Simulation summary

Within PBE+D3(BJ), rhombohedral HgCaMg2O4 [R3m] (at a pressure of 5 GPa) is found to have a V/N of 11.3 Å³/atom. Within rev-vdW-DF2, monoclinic InBN2 [Cm] (at a pressure of 12 GPa) is found to have a V/N of 10.2 Å³/atom. cubic ordered Si0.625Ge0.375 [P-43m] (biaxial ε_∥ = +1.2%, (111) plane) was studied in GFN1-xTB (tight binding), where its V/N equals 23.2 Å³/atom. Within MACE-MPA-0 (machine-learned potential), InGa2BN4 [Cm] (at 5 GPa) is found to have a V/N of 10.7 Å³/atom. Within DFT-PBEsol, tetragonal FeCoN2 [P-4m2] is found to have a V/N of 9.2 Å³/atom. Within GFN1-xTB (tight binding), 4H-silicon carbide (biaxial ε_∥ = +0.5%, (10-10) plane) is found to have a V/N of 11.4 Å³/atom. As measured, unstrained SiC (24-layer polytype, R3m) has a volume of 10.37 Å³/atom (diffraction). Within SevenNet-l3i5 (machine-learned potential), rhombohedral NaHTa2O6 [R3] is found to have a V/N of 12.8 Å³/atom. hexagonal ReMo2WS8 [P-6m2] ([11-20] axis strained uniaxially by +3%) was studied in GFN1-xTB (tight binding), where its V/N equals 17.7 Å³/atom. rhombohedral Al2GaInO6 [R3] (at a pressure of 6 GPa) was studied in DFT-PBEsol, where its V/N equals 9.6 Å³/atom. Within DFT (LDA), trigonal TaZrHfN3 [P3m1] is found to have a V/N of 11.0 Å³/atom. tetragonal Ti4CN [I-4m2] (biaxial ε_∥ = +0.5%, (001) plane) was studied in PET-MAD-S 1.6 (machine-learned potential), where its V/N equals 13.0 Å³/atom. Within optB86b-vdW, L12 Ir3Sc is found to have a V/N of 15.1 Å³/atom.